Calculated properties

| Compound | Space group | Theory | Volume per atom [Å^3/atom] | lab value |
|---|---|---|---|---|
| Cd2GeO4 | I-42d, tetragonal | DFT (r2SCAN) | 14 | Cd2GeO4 (Pnma): volume = 13.54 Å³/atom (diffraction) |
| Ar2K3F3 | Immm, orthorhombic | r²SCAN+rVV10 | 23 | - |
| Rb2TiSb2S6 | P-3 | r²SCAN+rVV10 | 27 | - |
| Na2Cu2TeO6 | C2/m, monoclinic | DFT (PBE) | 13 | volume = 12.23 Å³/atom (200 K, diffraction) |
| LiV2Cl6 | P312 | r²SCAN+U+rVV10 | 21 | - |
| MoP2 | Cmc21, orthorhombic | DFT (PBE) | 15 | - |
| SrCu2Sn2 | I4/mmm | DFT (r2SCAN) | 22 | - |
| Dy2Au3Si3 | Amm2, orthorhombic | DFT (r2SCAN) | 19 | - |
| CsInS2 | I4/mcm, tetragonal | DFT (PBE) | 32 | - |
| FeMo2O7 | P63/m, hexagonal | r²SCAN+U | 19 | - |
| KZrF5 | P4/mmm, tetragonal | hybrid DFT (HSE06) | 20 | KZrF5 (P-1): volume = 13.64 Å³/atom (293 K, diffraction) |
| Cs2SrSn4Se10 | P1, triclinic | r²SCAN+rVV10 | 35 | - |
| Ag3Au5S4 | P1, triclinic | r²SCAN+rVV10 | 21 | - |
| Ge(TeO3)2 | P21/c, monoclinic | DFT (PBE) | 16 | volume = 14.81 Å³/atom (293 K, diffraction) |
| rock-salt RbCl | Fm-3m | DFT (r2SCAN) | 36 | volume = 35.60 Å³/atom (diffraction) |
| CeU2O7 | Imm2 | r²SCAN+U | 13 | - |